{"formula": "zinc tetraborate (ZnB4O7)", "sg": "Cmcm, #63", "xc": "HSE06 hybrid DFT", "theoretical energy gap [eV]": 7.74}
{"formula": "Mn5SiC", "sg": "Cmcm, #63", "xc": "r2SCAN+DMFT at 600 K with a fixed double counting", "proportion of states on the magnetic ions at the poorer edge of the DMFT band gap, defined as 0 if the gap is absent or set by a broad band [%]": 0.00, "DMFT average long-lived local moment per Mn atom [μ_B]": 1.49}
{"formula": "ilmenite-type MnZnO3", "xc": "the RPA on the spins' coupling (on r2SCAN+U's orbitals)", "remark": "too small to rank the orders", "RPA energy difference ΔE = E(AFM) − E(FM) [meV per magnetic atom]": 2}
{"formula": "Ni3B", "sg": "Pnma", "xc": "r2SCAN meta-GGA", "mean atomic volume [A^3/atom]": 9.2, "lab value": "volume = 9.48 Å³/atom (293 K, diffraction)"}
{"formula": "tetragonal Nb5Ge3", "xc": "r2SCAN meta-GGA", "enthalpy of formation [eV per atom]": -0.56}
{"formula": "AlB2-type chromium diboride", "sg": "P6/mmm, #191", "xc": "r2SCAN meta-GGA", "net spin moment [μB/atom]": 0.00}
{"formula": "V5Li3O8", "sg": "R-3m, #166", "xc": "HSE06 hybrid DFT", "theoretical Eg (direct) [eV]": 1.41, "crystal density [g/cm3]": 4.57, "decomposition energy ΔEd (compound minus competing phases) [meV per atom]": 3}
{"formula": "Cu7S4", "sg": "Pnma", "xc": "r2SCAN+rVV10", "crystal density [g/cm3]": 5.78, "decomposition energy ΔEd (compound minus competing phases) [meV per atom]": 10, "cohesive energy per atom [eV per atom]": 3.98, "electronic DOS g(EF) [per eV per atom]": 0.38, "lab value": "density = 5.68 g/cm³ (anilite, X-ray density)"}
{"formula": "ZnZrN2", "sg": "R-3m", "xc": "r2SCAN meta-GGA", "theoretical energy gap [eV]": 1.68}
{"formula": "V2TiC3", "sg": "Immm, #71", "xc": "r2SCAN+DMFT at 600 K with a fixed double counting, paramagnetic", "band gap of the paramagnetic state from DMFT [eV]": 0.0, "DMFT mass enhancement": 1.17, "maximum root-mean-square z component of the instantaneous local moment in DMFT [μ_B]": 1.71, "max. long-lived local moment mz (DMFT, PM phase) [μ_B]": 0.11}
{"formula": "ThPS", "sg": "P4/nmm, #129", "xc": "r2SCAN meta-GGA", "shear modulus μ [GPa]": 52, "Young's modulus E [GPa]": 133}
{"formula": "Cs2Ba2O3", "sg": "R-3m", "xc": "diffusion Monte Carlo on cohesion (with LDA's fixed nodes, against r2SCAN+rVV10)", "diffusion Monte Carlo correction to the cohesive energy [eV per atom]": -0.24}